{"compound": "CaMnBi2", "space_group": "#129", "system": "under biaxial strain of -3% in the (110) plane, other dimensions fixed", "method": "DFT (PBE)", "DOS within ~0.2 eV of E_F [states/eV per atom]": 0.337, "largest atomic spin magnetic moment [μ_B]": 4.225, "expt.": "unstrained CaMnBi2 (P4/nmm): ordered moment 3.68 μB (single crystal, for Mn, 50 K, single-crystal neutron diffraction)"}
{"compound": "ordered InSe0.5S0.5", "system": "atomically thin sheet, +4.8% uniaxial strain along the shortest lattice vector", "method": "vdW-DF-cx", "remark": "doubtful", "ionisation energy [eV]": 6.1}
{"compound": "Ta2As3", "space_group": "#62", "method": "LAK", "remark": "doubtful: it includes the strain energy of another functional's geometry", "ΔE_f [eV/atom]": -0.2}
{"compound": "Pb2ZrHfO6", "space_group": "#25", "method": "DFT (LDA)", "computed band-gap energy [eV]": 2.2}
{"compound": "stishovite (silicon dioxide)", "space_group": "#136", "method": "WC", "computed smallest valence-to-conduction band gap at the same k-point [eV]": 5.137, "expt.": "optical gap 8.75 eV (single crystal, 290 K, optical absorption threshold)"}
{"compound": "B2 NbRu", "space_group": "#221", "method": "DFT (LDA)", "computed band-gap energy [eV]": 0.0}
{"compound": "Fe3SSe2", "space_group": "#194", "method": "DFT (PBE)", "remark": "doubtful", "DOS within ~0.4 eV of E_F [states/eV per atom]": 0.927, "DOS spin polarization near E_F [%]": -4.22, "largest atomic spin magnetic moment [μ_B]": 1.309}
{"compound": "LaScAl2O6", "space_group": "#155", "method": "SevenNet-l3i5 (machine-learned potential)", "lowest zone-centre optic mode frequency (negative when imaginary) [1/cm]": -198.7}
{"compound": "rock-salt scandium antimonide", "space_group": "#225", "method": "DFT (PBE)", "crystallographic density D_x [g/cm^3]": 5.418, "average nearest-neighbor distance [Å]": 2.945, "lattice parameter a [Å]": 5.890, "average Sb-site bond length (6 nearest neighbors) [Å]": 2.945, "expt.": "a = 5.859 Å (NaCl type)"}
{"compound": "TiNb3Al2C2", "space_group": "#156", "system": "under biaxial strain of +2.4% in the (0001) plane", "method": "DFT (PBEsol)", "lattice parameter a [Å]": 3.143, "lattice constant c [Å]": 13.60, "crystallographic density D_x [g/cm^3]": 5.776, "average nearest-neighbor distance [Å]": 2.337, "minimum first-shell coordination distance d_min of Nb [Å]": 2.174, "largest Nb–ligand distance in the first coordination shell [Å]": 2.194}
{"compound": "t-zirconium oxide", "system": "under uniaxial strain of -2.4% in the [001] direction", "method": "rigid-ion Morse (force field)", "remark": "doubtful: this method may have relaxed the cell to another structure than the given one", "volume [Å³ per atom]": 11, "expt.": "unstrained ZrO2 (P42/nmc): volume 11.13 Å³/atom (diffraction)"}
{"compound": "RhCu3", "space_group": "#65", "system": "under biaxial strain of +1.5% in the (001) plane, other dimensions fixed", "method": "PET-OMAD-S (machine-learned potential)", "lowest zone-centre optic mode frequency (negative when imaginary) [1/cm]": 81.05}